Simulation summary

Formula	Space group	Case	experiment	Functional	Remark	Result
In2PBr	Ima2, #46	-	-	PET-MAD-S 1.6 (machine-learned potential)	-	formation energy -0.32 eV/atom
NiAs-type MoN	P63/mmc	-	MoN (phase not stated): formation enthalpy = -17 kcal/mol, or -0.369 eV/atom	DFT (LDA)	-	formation energy -0.77 eV/atom
AlGa4TaTi4	C2/m, #12	-1% [001] uniaxial strain	-	SevenNet-l3i5 (machine-learned potential)	-	volume 16.0 Å³/atom
zinc-blende CdTe	-	-1.6% [001] uniaxial strain	-	MACE-MPA-0 (machine-learned potential)	-	energy relative to the unstrained cell 0.514 meV/atom; uniaxial stress, positive in tension -0.270 GPa
SbNbO4	Pna21, #33	biaxially strained by -1% in the (001) plane	-	DFT (r2SCAN)	-	static dielectric constant 61.2
LiZr	Pm-3m, #221	lattice fixed to that of ZrRu	-	MACE-MPA-0 (machine-learned potential)	-	bulk modulus 64 GPa
Sn3Hf2O10	Cmmm, #65	-	-	DFT (PBE)	without LO-TO splitting	highest zone-center phonon 731 cm-1
ZnCd2MgSe4	Amm2, #38	-	-	DFT (r2SCAN)	-	lattice constant a 4.213 Å; lattice constant b 8.439 Å; lattice constant c 11.96 Å; density 4.925 g/cm³; mean distance to the nearest neighbour 2.535 Å
SnGe3O8	C2/m	-1% uniaxial strain along [001]	-	rigid-ion Morse (force field)	-	energy relative to the unstrained cell 0.955 meV/atom; uniaxial stress, positive in tension -3.011 GPa
rhombohedral Bi2Te3	R-3m, #166	-	formation enthalpy = -78.24 kJ/mol (298 K)	LAK	doubtful: it includes the strain energy of another functional's geometry	formation energy 0.14 eV/atom
PbSiP2	P3m1	-	-	PBE+D3(BJ)	doubtful: the gap is so narrow that the bands may be crossed or inverted	computed smallest direct gap 0.865 eV
matlockite-type BaFCl	P4/nmm	-	refractive index = 1.64 (tetragonal, single value)	DFT (PBEsol)	-	lowest optical phonon at the zone centre (negative if imaginary) 80.22 cm⁻¹; mean electronic relative permittivity 3.056; long-wavelength refractive index (mean over directions) 1.748; birefringence (extraordinary less ordinary index) -0.012
ilmenite-type NbLiO3	R-3, #148	biaxially strained by -0.75% in the (0001) plane	unstrained NbLiO3 (R-3): volume = 11.26 Å³/atom (diffraction)	DFT (PBEsol)	-	volume 10.9 Å³/atom
MoReS2Te2	Imm2	+2.4% biaxial strain in the (001) plane	-	DFT (r2SCAN)	-	volume 22.5 Å³/atom
SnIn5	R32, #155	-	-	WC	doubtful: it includes the strain energy of another functional's geometry	formation energy 0.03 eV/atom
AlB7N8	Cm	-	-	PBE+D3(BJ)	-	volume 9.2 Å³/atom
alpha-Sr3P2O8	R-3m, #166	-	volume = 12.76 Å³/atom (diffraction)	DFT (PBEsol)	-	volume 12.6 Å³/atom
Si5C4Ge	R3m, #160	8 GPa	-	DFT (PBEsol)	-	lattice constant a 3.009 Å; lattice constant c 43.72 Å; density 3.795 g/cm³; mean distance to the nearest neighbour 1.910 Å; shortest distance from Si to its first shell of neighbours 1.844 Å; longest distance from Si to its first shell of neighbours 1.887 Å
Nb6CN5	P2/m, #10	-	-	DFT (r2SCAN)	-	volume 10.8 Å³/atom
V2TiAs	I4/mcm, #140	-	-	DFT (PBE)	-	formation energy -0.24 eV/atom
Ge2SiC	P-4m2, #115	biaxially strained by +2% in the (100) plane	-	optB86b-vdW	-	volume 17.1 Å³/atom
TaCe2PO8	Cm, #8	-	-	HSE06+D3(BJ)	-	magnetic moment 0.17 μB/atom
Cd5S4Se	R3m, #160	6 GPa	-	MACE-MPA-0 (machine-learned potential)	-	volume 24.5 Å³/atom
cubic SrZrO3	Pm-3m	-	-	DFT (LDA)	doubtful	hole mass (harmonic mean over directions) 1.191 m_e
VHf2N3	P-3m1, #164	biaxially strained by +2.4% in the (11-20) plane	-	DFT (PBEsol)	-	volume 10.7 Å³/atom
ZrN	Fm-3m, #225	lattice fixed to that of TiN	unstrained ZrN (cubic rocksalt, Fm-3m): bulk modulus = 249 GPa	PET-MAD-S 1.6 (machine-learned potential)	-	bulk modulus 636 GPa
Cu3CdMg2O6	R32, #155	-	-	DFT (PBEsol)	-	computed band gap 0.00 eV
Ga2NBr	P-6m2, #187	-	-	DFT (LDA)	-	formation energy -0.38 eV/atom
Rb3Ge3Br2ClI6	Cm	+0.75% biaxial strain in the (001) plane	-	DFT (PBEsol)	-	electron effective mass 0.11 m_e
wurtzite SiGe	P63mc, #186	-	-	optB88-vdW	-	formation energy 0.06 eV/atom
NiNa3Sb2	Ibam, #72	-	-	DFT (PBE)	-	formation energy -0.27 eV/atom
Ni3Pt3CoMn	P-4m2, #115	biaxially strained by -0.75% in the (001) plane	-	DFT (r2SCAN)	-	computed band gap 0.00 eV